MnFe2Ni (C2/m), -1% biaxial strain in the (001) plane | PBEsol (remark: doubtful) | unit cell dimension a 8.081 angstrom | lattice parameter b 2.405 angstrom | c 4.268 angstrom | mass per unit volume 9.136 g/cc | ⟨dNN⟩ 2.405 angstrom | shortest center-to-vertex distance in the Ni coordination polyhedron 2.405 angstrom
ordered InGa0.5Al0.5O3 (R3), +2.4% biaxial strain in the (0001) plane, other dimensions held | PBEsol | ⟨dNN⟩ 2.012 angstrom | shortest center-to-vertex distance in the In coordination polyhedron 2.119 angstrom | longest In–X distance (X = first-shell neighbor) 2.321 angstrom
ordered K0.5Na1.5Ga3 (I4mm), +1.5% biaxial strain in the (001) plane | LDA (remark: doubtful) | strain-induced change in total energy 3.238 meV atom⁻¹
ordered Hf0.5Ti0.5SiO4 (Pmmm), -4.5% biaxial strain in the (010) plane | PBEsol | orientationally averaged effective hole mass (harmonic average) 2.072 m_e | strain-induced change in total energy 92.06 meV atom⁻¹ | mean in-plane stress σ∥ (positive = tensile) -36.49 GPa
ZrO2 (P42/nmc), -0.8% biaxial strain in the (001) plane | PBEsol | lattice strain Δd/d0 of the (001) planes 0.359 %
Ag2CdTl (Pmm2), -1% uniaxial strain along [100] | PBE (remark: doubtful) | ⟨vF⟩ 9.869 10⁵ m/s | strain-induced change in total energy 0.342 meV atom⁻¹
LuScTa2O8 (P2), -0.75% biaxial strain in the (001) plane | r2SCANh | calculated smallest valence-to-conduction band gap at the same k-point 5.609 eV
PbPt2S2Te (P-4m2), +1.6% biaxial strain in the (100) plane | PBE | strain-induced change in total energy 4.135 meV atom⁻¹ | mean in-plane stress σ∥ (positive = tensile) 1.616 GPa
KScSn2O6 (Amm2) | r²SCAN | atomic volume 13 Å^3/atom
Hg3SeTe2 (P-3m1) | PET-OMAD-S (machine-learned potential) | atomic volume 26 Å^3/atom
ordered TiVSi1.5Ge0.5 (Pmmm) | PET-OMat-S (machine-learned potential) | Hill-averaged shear modulus GH 49.43 GPa | aggregate Young's modulus Y (VRH) 132.8 GPa | Voigt-Reuss-Hill Poisson ratio ν_VRH 0.344 | longitudinal acoustic velocity (polycrystalline average) 6.332 km s⁻¹ | aggregate shear-wave velocity VS 3.090 km s⁻¹ | θD from the mean sound velocity 426.6 K
HfTiO4 (P21), +1.6% biaxial strain in the (001) plane | PBEsol | unit cell dimension a 5.024 angstrom | lattice parameter b 5.114 angstrom | c 5.062 angstrom | mass per unit volume 7.535 g/cc | ⟨dNN⟩ 1.995 angstrom | shortest center-to-vertex distance in the Hf coordination polyhedron 2.052 angstrom; vs lab value: unstrained HfTiO4 (Pbcn): density = 7.21 g/cm³
manganese orthosilicate (Mn2SiO4) (Fd-3m) | rigid-ion Morse (force field) (remark: not the ground state) | atomic volume 11 Å^3/atom; vs lab value: Mn2SiO4 (Pnma): volume = 11.62 Å³/atom (diffraction)
Sr3HfSnO7 (I4mm) | PBE | enthalpy of formation -2.8 eV per atom
In2Ga2AlAs5 (R3m), +1% biaxial strain in the (0001) plane | PET-MAD-S 1.6 (machine-learned potential) | strain-induced change in total energy 1.858 meV atom⁻¹ | mean in-plane stress σ∥ (positive = tensile) 1.229 GPa
6H-zinc sulfide, -4.5% uniaxial strain along [0001] | HSE06@PBE | calculated E_gap 3.1 eV; vs lab value: unstrained ZnS (6H, P63mc): band gap = 3.84 eV
TaNb2P3 (I4/mmm) | AM05 | calculated E_gap 0.0 eV
LiLaV2O7 (I-4m2), +2% uniaxial strain along [110] | LDA | calculated E_gap 0.2 eV
ordered In0.75Ga0.25P (R3m) | CHGNet 0.3.0+D3(BJ) (machine-learned potential) | atomic volume 24 Å^3/atom
W4SSe7 (Pm), +1.2% shear strain between [010] and [001] | GFN1-xTB (tight binding) | orientationally averaged effective hole mass (harmonic average) 0.794 m_e | strain-induced change in total energy 0.138 meV atom⁻¹ | shear stress σs 0.199 GPa
TaMo (R-3m), +4.5% biaxial strain in the (0001) plane, other dimensions held | LAK | density of states within about 0.2 eV of the Fermi energy 0.890 states/eV per atom
AgNiZn (P-62m) | r²SCAN | enthalpy of formation 0.1 eV per atom
TiNi3Si3Ge (Pm) | PBEsol (remark: doubtful: it includes the strain energy of another functional's geometry) | enthalpy of formation -0.4 eV per atom
L12 Fe3Au | EAM (force field) | atomic volume 13 Å^3/atom
Ti2MnCN2 (P3m1) | MACE-MPA-0 (machine-learned potential) (remark: without LO-TO splitting) | highest optical phonon frequency at Γ 570 1/cm
Sn2ZnSe3 (P-3m1) | PET-OMAD-S (machine-learned potential) | elastic constant C44 27.49 GPa | Voigt-Reuss-Hill Poisson ratio ν_VRH 0.339 | longitudinal acoustic velocity (polycrystalline average) 3.649 km s⁻¹ | aggregate shear-wave velocity VS 1.799 km s⁻¹ | θD from the mean sound velocity 210.4 K
PtAl7 (Cmmm), on the lattice of NiAl7 | PBE (remark: doubtful: the k-mesh, or the interpolation on it, may be too coarse) | density of states within about 0.2 eV of the Fermi energy 0.347 states/eV per atom
wurtzite cadmium sulfide (P6_3mc) | LDA | K0 76 GPa; vs lab value: bulk modulus = 59 GPa
ordered Ge0.75Si0.25 (Cm), +1.5% biaxial strain in the (001) plane | Tersoff (force field) | strain-induced change in total energy 5.029 meV atom⁻¹ | mean in-plane stress σ∥ (positive = tensile) 2.407 GPa
ordered FeS0.5Se0.5 (P2_1/m) | PBE | atomic volume 15 Å^3/atom
ordered Ge0.5Si0.5O2 (C222_1) | PBE | atomic volume 16 Å^3/atom
ordered Mg0.5Cd0.5Ni2O4 (I-4m2) | PBE | density of states within about 0.4 eV of the Fermi energy 0.468 states/eV per atom | spin polarisation in the vicinity of the Fermi level 83.40 % | largest atomic spin magnetic moment 0.768 μB